* CdF6Pb2 in P-3m1, No. 164: PBE0 volume 16.1 Å³/atom
* CaF5Mn in C2/c, No. 15: r²SCAN+U+rVV10 volume 14.3 Å³/atom; vs experimental value: CaF5Mn (P2/c): volume = 14.28 Å³/atom (293 K, diffraction)
* Cu2Mn2Th in I4/mmm, No. 139: r2SCAN meta-GGA volume 18.0 Å³/atom
* MnCrS2Cl in Pnma: r²SCAN+rVV10 volume 18.8 Å³/atom
* MnNi2Sc in Fm-3m, No. 225: r2SCAN meta-GGA volume 14.0 Å³/atom
* Ta4AlGe in I422: DFT (PBE) volume 17.1 Å³/atom
* AsHg3IO4 in Cc, No. 9: HSE06+D3 volume 17.6 Å³/atom
* chromium(III) fluoride in I4132, No. 214: r²SCAN+U volume 18.3 Å³/atom
* AgAl3Te5 in C2, No. 5: r2SCAN meta-GGA volume 31.6 Å³/atom
* ordered SrTe0.2S0.8 in R-3m, No. 166: r2SCAN meta-GGA volume 29.4 Å³/atom
* Nb5N6 in P63/mcm: r2SCAN meta-GGA volume 11.1 Å³/atom; vs experimental value: volume = 11.02 Å³/atom (diffraction)
* BiNa5O4 in P-1, No. 2: r2SCAN meta-GGA volume 15.4 Å³/atom
* ordered Sr0.5Ca0.5CuP in Pnnm, No. 58: HSE06 hybrid DFT volume 19.8 Å³/atom
* O7TiV2 in C2/m, No. 12: r2SCAN meta-GGA volume 19.0 Å³/atom
* BeSe2Zn in I-42d, No. 122: HSEsol volume 19.3 Å³/atom
* Cs2BiCl5 in C2/m: r²SCAN+rVV10 volume 33.6 Å³/atom